DFT results

[LDA] Au₄Pd₄Ge (space group I4/mmm, No. 139): volume per atom = 15.5 Å3/atom
[PBEsol] Ba3CoNb2O9 (space group P-3m1): volume per atom = 13.3 Å3/atom
[HSE06] Ti₆CuRhPt₄ (space group Cmmm, No. 65) (remark: doubtful: it includes the strain energy of another functional's geometry): energy per atom referenced to the I4/mmm atomic arrangement = -8.562 meV per atom
[HSE06] LaAuZnSb₂ (space group P3m1, No. 156), at the lattice parameters of LaAuZnAs₂: DOS near EF (about ±0.2 eV) = 0.056 states/eV per atom
[optB86b-vdW] TiPdNi₂Ge₂ (space group P4mm, No. 99): calculated energy band gap = 0.00 eV
[r2SCAN+D3(BJ)] K₂Li₂CuPdS₄ (space group Cm, No. 8): calculated energy band gap = 0.00 eV
[AM05] RuAl₂ (space group I4/mmm, No. 139), (100) biaxial strain, ε = -0.75%: calculated energy band gap = 0.00 eV [measured: unstrained RuAl2 (Fddd): band gap 0.3 eV (polycrystal, 95% dense, Arrhenius fit of resistivity above 500 K)]
[PBEsol] CsOsBr6 (space group R-3m), at 1 GPa: maximum site-projected spin moment = 1.698 μB